DFT results

## ordered AlAs0.75Sb0.25 (space group R3m), at 4 GPa
r2SCANh results
calculated direct gap E_g,dir: 1.801 eV

## α-BeCl2 (space group Ibam), +2.4% biaxial strain in the (001) plane
PBEsol+D3 results
calculated direct gap E_g,dir: 6.799 eV

## lithium bismuthate (LiBiO3) (space group R-3)
HSE06@PBE results
calculated direct gap E_g,dir: 2.765 eV
measured: LiBiO3 (Pccn): band gap 1.63 eV

## HgMgAsBr (space group R3m)
hybrid DFT (HSE06) results
calculated direct gap E_g,dir: 0.636 eV

## strontium lanthanum gallate (SrLaGaO4) (space group I4mm), +1.5% biaxial strain in the (110) plane, other dimensions held
HSE06@PBE results
calculated direct gap E_g,dir: 5.443 eV

## Ba2PbHf3O9 (space group P4/mmm), at 5 GPa
HSE06@PBE results
calculated direct gap E_g,dir: 5.032 eV

## Ga6TeSe2S3, sheet, -1.6% uniaxial strain along a shortest lattice vector
optB88-vdW results
calculated direct gap E_g,dir: 1.939 eV

## spinel MgRh2O4 (space group Fd-3m), +2% biaxial strain in the (111) plane
DFT (PBEsol) results
calculated direct gap E_g,dir: 0.959 eV

## Ca3AsSb (space group Pmm2), -1% biaxial strain in the (001) plane
vdW-DF-cx results
calculated direct gap E_g,dir: 0.793 eV

## ordered Mg0.5Zn0.5O (space group Pmn21), -0.8% biaxial strain in the (001) plane
GLLB-SC results
calculated direct gap E_g,dir: 3.991 eV
measured: Mg0.5Zn0.5O (alloy, P63mc): band gap 4.5 eV (film)

## ordered Hf0.25Ti0.75O2 (space group P2/m), -1.5% biaxial strain in the (100) plane
GW (G0W0 from PBE) results
calculated direct gap E_g,dir: 3.730 eV

## aluminium arsenide (AlAs), at 1 GPa
GW (G0W0 from PBE) results
calculated direct gap E_g,dir: 2.818 eV
measured: AlAs (zincblende, F-43m) at ambient pressure: smallest direct gap 3.02 eV (300 K)

## 2H-carborundum
GW (G0W0 from PBE) results
calculated direct gap E_g,dir: 4.961 eV
measured: SiC (cubic, F-43m): smallest direct gap 6.0 eV (300 K)

## Zn3Cd2Se2Te3 (space group R3m), on the lattice of Mg2Zn3Se2Te3
hybrid DFT (HSE06) results
calculated direct gap E_g,dir: 1.099 eV

## magnesium metastannate (MgSnO3) (space group R3c), -3% uniaxial strain along [0001]
PBE0@PBE results
calculated direct gap E_g,dir: 4.827 eV

## ordered MoSe0.5Te1.5 (space group P3m1)
HSE06@PBE results
calculated direct gap E_g,dir: 1.443 eV